Simulation summary

compound  space group  case  expt.  functional  remark  volume [Å³/atom]
ε-Cu₃Sn  Pmmn  +1.2% biaxial strain in the (001) plane  unstrained Cu3Sn (Pmmn): volume 14.05 Å³/atom (diffraction)  SevenNet-l3i5 (machine-learned potential)  -  15
Sr₂NiReO₆  Fm3̄m  -  Sr2NiReO6 (I4/m): volume 12.17 Å³/atom (diffraction)  PBEsol  doubtful  12